DFT results

Within hybrid DFT (HSE06), a germanium substitutional on aluminum in InAlP2 in No. 115 (on 1 of 8 sublattice sites) is found to have a calculated widest gap near the Fermi level of 1.256 eV and a calculated gap between filled and empty levels of 0.000 eV. When Al0.5In0.5P (alloy, F-43m) is measured, the smallest direct gap is 2.69 eV (film, 5 K).
A neutral zinc-on-magnesium antisite defect (site 2 of 2) in MgCdZnTe3 in No. 156 (simulation box of 48 atoms) was studied in DFT (r2SCAN), where its calculated widest gap near the Fermi level equals 1.508 eV and its calculated gap between filled and empty levels equals 1.508 eV.